First-principles data

- tetragonal LiGaCl4 in I-4, no. 82: HSE06 calculated band-gap energy 6.18 eV
- orthorhombic K2NaInP2 in Ibam, no. 72: HSE06 calculated band-gap energy 1.89 eV
- cubic CsTlThCl6 in F-43m, no. 216: HSE06 calculated band-gap energy 5.46 eV
- orthorhombic KGeI3 in Pna21, no. 33: HSE06 calculated band-gap energy 2.15 eV
- trigonal Al2WO6 in P-31m, no. 162: HSE06 calculated band-gap energy 3.82 eV
- CuScSe2 in C2/m: r2SCAN calculated band-gap energy 0.90 eV
- trigonal Ba3In2WO9 in P-3m1, no. 164: HSE06 calculated band-gap energy 3.87 eV
- tetragonal KAgC2 in P4/mmm, no. 123: HSE06 calculated band-gap energy 3.32 eV
- orthorhombic TeO3 in Pnma, no. 62: HSE06 calculated band-gap energy 2.86 eV [expt.: TeO3 (R-3c): band gap 3.1 eV (reanalysis of a published diffuse reflectance spectrum)]
- LiGaSnSe4 in I-4: DD-r²SCANH with spin-orbit coupling calculated band-gap energy 2.57 eV
- cubic Rb2IrInH6 in Fm-3m, no. 225: HSE06 calculated band-gap energy 1.86 eV
- BCT-ZnO: r2SCAN calculated band-gap energy 1.21 eV [expt.: ZnO (phase not stated): band gap 3.2 eV (probably optical gap)]
- orthorhombic Li3AuS2 in Ibam, no. 72: HSE06 calculated band-gap energy 2.80 eV
- Ag2InGaS4 in I-4: r2SCAN calculated band-gap energy 1.17 eV
- BaLaSbSe in F-43m: HSE06 calculated band-gap energy 0.76 eV
- triclinic BaGa2SnSe6 in P1, no. 1: HSE06 calculated band-gap energy 2.52 eV [expt.: BaGa2SnSe6 (trigonal, R3): band gap 1.95 eV]
- orthorhombic K2NaGaP2 in Ibam, no. 72: DD-r²SCANH with spin-orbit coupling calculated band-gap energy 2.71 eV
- CaPtP in P-6m2: PBEsol calculated band-gap energy 0.00 eV
- delafossite CuScO2 in R-3m, no. 166: DD-r²SCANH with spin-orbit coupling calculated band-gap energy 3.93 eV [expt.: optical gap 3.88 eV (3-layer polytype, powder, UV-vis absorption spectra)]
- monoclinic SrP2 in P21/c, no. 14: DD-r²SCANH with spin-orbit coupling calculated band-gap energy 1.60 eV [expt.: band gap 1.3 eV (UV-vis spectroscopy)]
- MgAgAs-type TiPtGe: HSE06 calculated band-gap energy 1.63 eV
- monoclinic NaBiS2 in C2/c, no. 15: HSE06 calculated band-gap energy 1.35 eV [expt.: NaBiS2 (alloy, Fm-3m): band gap 1.4 eV (nanostructure, optical absorption)]
- orthorhombic LiMgGaAs2 in Fdd2, no. 43: HSE06 calculated band-gap energy 1.78 eV
- Li2ZnCl4 in Fd-3m: DD-r²SCANH with spin-orbit coupling calculated band-gap energy 7.64 eV